First-principles data

Compound & Space group & Case & Functional & Remark & Theoretical band gap [eV] & observed \\
\hline
CrB3 & R-3m & - & HSEsol & - & 0.00 & - \\
B3P2As & P3m1 & - & HSE06 & - & 1.79 & - \\
Ca-Zn-Ga compound CaZn$_2$Ga & R-3m, rhombohedral & on the lattice of CaCu2Ga & r2SCAN & - & 0.00 & - \\
zirconium sulfide Zr$_2$S & P6$_3$/mmc, hexagonal & - & HSE06 & - & 0.00 & - \\
AsTe & Fm-3m, cubic & - & SCAN & - & 0.00 & - \\
nickel silicide Ni$_7$Si & Fm-3m, cubic & - & TM & - & 0.00 & - \\
C$_8$H$_6$N$_2$O$_2$S$_4$ & P-1, triclinic & at 1.5 GPa & mTASK & - & 1.65 & - \\
GaAl$_4$PAs$_4$ & Imm2, orthorhombic & on the lattice of InAl4PAs4 & PBEsol & - & 1.25 & - \\
Ti-Ir-Cu compound TiIrCu$_4$ & F-43m, cubic & -1.2% biaxial strain in the (001) plane & HISS & - & 0.00 & - \\
C40 WSi$_2$ & - & +1% uniaxial strain along [0001] & WC & doubtful: the gap is so narrow that the bands may be crossed or inverted & 0.04 & WSi2 (hexagonal, P6222): band gap = 0.4 eV (film, resistivity vs temperature) \\
Ca3SiO & Imma & -3% biaxial strain in the (010) plane & HSE03 & - & 0.15 & unstrained Ca3SiO (Imma): band gap = 0.87 eV (powder, diffuse reflectance) \\
silver vanadium oxide AgVO$_3$ & C2/m, monoclinic & on the lattice of AgTaO3 & PBEsol & - & 1.24 & - \\